DFT results

BiSb3Se4Te2 (Pm)
functional: HSEsol
calculated Eg: 0.52 eV

ordered Ta0.5Nb0.5Sb (Imm2, No. 44)
functional: PET-MAD-S 1.6+D3(BJ) (machine-learned potential)
bulk modulus B: 123 GPa

Li4PCl (R-3m, No. 166)
functional: PBEsol
frequency of the lowest Γ-point optical mode (negative values denote imaginary frequencies): 52.90 1/cm

ordered LiTa0.5Nb0.5O3 (R3, No. 146), +1.6% biaxial strain in the (0001) plane
functional: PBEsol
electron band mass: 1.19 m0

Ta3Al5 (Pmmm, No. 47), +1.2% biaxial strain in the (010) plane
functional: BLYP
density of states within about 0.2 eV of the Fermi energy: 0.479 states/eV per atom

Si2CGe (P3m1, No. 156)
functional: GFN1-xTB (tight binding)
density of states within about 0.2 eV of the Fermi energy: 0.051 states/eV per atom

orthorhombic tridymite (silica) (C2221, No. 20), +1.2% uniaxial strain along [100]
functional: LDA
E(ε) − E(0): 0.368 meV atom⁻¹
uniaxial stress (tension positive): 0.733 GPa

MoSSe (P-6m2)
functional: r2SCAN+rVV10
volume: 19.3 Å3/atom

ZrAlN (P31m)
functional: PBE
density of states within about 0.2 eV of the Fermi energy: 0.422 states/eV per atom

Ni2Ti2N3F3 (R3, No. 146)
functional: PBE
total magnetic moment per atom: 0.40 μB/atom

NaLiNb2O6 (R3), at 4.5 GPa
functional: PBEsol
volume: 10.9 Å3/atom

GaSbSe3, nanosheet
functional: r2SCAN
remark: doubtful
density of states within about 0.2 eV of the Fermi energy: 0.214 states/eV per atom

Y2CoNi11P7 (Pm, No. 6)
functional: PBE
largest single-site spin moment (m_max): 0.000 μB

MgCd4ZnTe6 (Cm), +0.5% biaxial strain in the (001) plane
functional: LDA
electron band mass: 0.07 m0

MnBi2Se4 (C2/m, No. 12), -1.5% biaxial strain in the (001) plane
functional: PBEsol
largest single-site spin moment (m_max): 4.057 μB
E(ε) − E(0): 3.238 meV atom⁻¹
mean in-plane stress (negative in compression): -1.285 GPa
expt.: unstrained MnBi2Se4 (C2/m): ordered moment = 3.45 μB (single crystal, for Mn, 4.2 K, single-crystal neutron diffraction)

AgAuO (P4/mmm, No. 123), at 2.5 GPa
functional: PBEsol
density of states within about 0.2 eV of the Fermi energy: 0.232 states/eV per atom
average vF: 7.803 10⁵ m/s

NiTiF6 (Fm-3m), on the lattice of NiZrF6
functional: B3LYP
calculated Eg: 5.46 eV

Ga2AlN3 (P3m1), +1% biaxial strain in the (11-20) plane
functional: PET-OMAD-S (machine-learned potential)
E(ε) − E(0): 2.518 meV atom⁻¹
mean in-plane stress (negative in compression): 3.657 GPa

HfNi2Sb (P63/mmc)
functional: SevenNet-0 (machine-learned potential)
volume: 15.9 Å3/atom

potassium hexaiodoplatinate(IV) (Fm-3m, No. 225)
functional: PBE
remark: doubtful
orientationally averaged effective hole mass (harmonic average): 0.860 m0

ordered ZrSe1.5S0.5 (Cm, No. 8), +1% biaxial strain in the (100) plane
functional: PBE+D3(BJ)
maximum first-shell bond length around zirconium: 2.705 Å
out-of-plane strain normal to (100): -0.396 %

ordered Al0.5Ga0.5BN2 (Amm2, No. 38), +1% uniaxial strain along [001]
functional: r2SCAN
volume: 8.3 Å3/atom

famatinite Cu3SbS4 (I-42m, No. 121), +1.5% biaxial strain in the (100) plane
functional: LDA
volume: 18.8 Å3/atom
expt.: unstrained Cu3SbS4 (I-42m): volume = 19.49 Å³/atom (diffraction)

rhodochrosite (MnCO3) (R-3c), -3% biaxial strain in the (0001) plane
functional: LAK
largest single-site spin moment (m_max): 4.556 μB
expt.: unstrained MnCO3 (calcite, R-3c): ordered moment = 5 μB (for Mn)

ZrNCl, sheet, -0.75% uniaxial strain in its plane, at right angles to a shortest lattice vector
functional: PBEsol
valence band maximum below the vacuum level: 6.64 eV

CdSnO2 (P4/nmm, No. 129)
functional: r2SCAN+D3(BJ)
electron band mass: 0.46 m0

Ti2NbVO8 (Cmm2, No. 35), +3.6% uniaxial strain along [010], other dimensions held
functional: PBE
largest single-site spin moment (m_max): 1.289 μB
E(ε) − E(0): 11.78 meV atom⁻¹
uniaxial stress (tension positive): 9.313 GPa

RuNi2Ge (Fm-3m, No. 225), on the lattice of RuNi2Sn
functional: PBE
calculated Eg: 0.00 eV

PbSnSSe (R3m), -0.8% biaxial strain in the (0001) plane
functional: LAK
remark: doubtful: it relaxed to a cell whose proportions differ from the given one's by over 8%
volume: 30.5 Å3/atom

CdCrSeTe (R3m, No. 160)
functional: PBEsol
total magnetic moment per atom: 1.00 μB/atom

In7NP3As3 (Imm2, No. 44), +0.75% biaxial strain in the (001) plane
functional: PBEsol
maximum first-shell bond length around arsenic: 2.612 Å
out-of-plane strain normal to (001): -0.916 %

TiSnS4 (Imma, No. 74), at 4 GPa
functional: SevenNet-l3i5 (machine-learned potential)
volume: 20.8 Å3/atom